formula; space group; case; theory; ionization energy [eV]; experimental value
SnPtS4; P2/m; sheet, 1 layer; HSE06@PBE; 6.7; -
HfS2; -; two-dimensional crystal; DFT-PBE; 6.5; -
TaAlO4; C2/m; (100)-oriented surface, 11.6 Å film; DFT-PBEsol; 7.7; -
B3NP2; Imm2; (100)-oriented surface, 7.5 Å film; DFT-HSE06; 6.1; -
GaInSc2O6; P-3m1; (10-10)-oriented surface, 5.8 Å film; DFT-PBEsol; 5.9; -
Cu2O; Pn-3m; (111) surface, 4.9 Å film; DFT-PBEsol; 5.2; ionisation energy 5.54 eV (cuprite, simple cubic, (111) face, 300 K, photoemission with 6 eV laser light)
SnZnAs2; P3m1; (11-20)-oriented surface, 8.4 Å film; r2SCAN+rVV10; 5.2; -
Sn; P63/mmc; (0001)-oriented surface, 3.8 Å film, hydrogen-capped; DFT-PBE; 5.0; -
InSc3N4; R-3m; (11-20)-oriented surface, 8.1 Å film; DFT (LDA); 4.1; -
Ga3As2Sb; Imm2; (010)-oriented surface, 12.3 Å film; BLYP+D3(BJ); 4.2; -
cristobalite-like GeSe2; I-42d; (110) surface, 8.1 Å film; HSE06@PBE; 6.7; -
SnPbSe2; P4/nmm; (100)-oriented surface, 4.3 Å film; DFT-PBEsol; 4.7; -